Calculated properties

* ordered PbSe₀.₅Te₀.₅ (space group R3̄m, No. 166), biaxially strained by -3% in the (0001) plane: AK13 calculated lowest direct band-gap energy E_dir 1.340 eV; vs measured: unstrained PbSe0.5Te0.5 (alloy, Fm-3m): band gap 0.3 eV (300 K, optical gap)
* silver zinc phosphate (space group I4̄, No. 82), biaxially strained by +1.6% in the (001) plane: DFT-HSE06 calculated lowest direct band-gap energy E_dir 4.324 eV, E_strain 1.480 meV/atom, average in-plane stress (σxx + σyy)/2 (tensile > 0) 1.035 GPa
* ordered Ga₀.₅Al₀.₅N (space group Pmn2₁, No. 31), biaxially strained by -3% in the (001) plane: rMGGAC (remark: doubtful: the run may have ended in a false, metastable or unconverged electronic or spin state) calculated lowest direct band-gap energy E_dir 3.885 eV
* Cs1 H2 P1 (space group Imm2, No. 44): GW (G0W0 from r²SCAN) calculated lowest direct band-gap energy E_dir 4.135 eV
* spinel CdAl2O4 (space group Fd-3m), +4.5% shear strain between [110] and [001]: evGW0@r²SCAN calculated lowest direct band-gap energy E_dir 4.936 eV
* Cu2 Ge1 Hg1 S1 Se2 Te1 (space group P1, No. 1): HISS (remark: doubtful) calculated lowest direct band-gap energy E_dir 1.060 eV
* SnPtS4 (space group P-3m1), +1.5% uniaxial strain along [1-100]: optB88-vdW calculated lowest direct band-gap energy E_dir 1.400 eV
* O1 P1 Y1 Zn1 (space group R3̄m, No. 166), sheared by +2.25% between the [11̄00] and [112̄0] axes: DFT-PBEsol calculated lowest direct band-gap energy E_dir 1.195 eV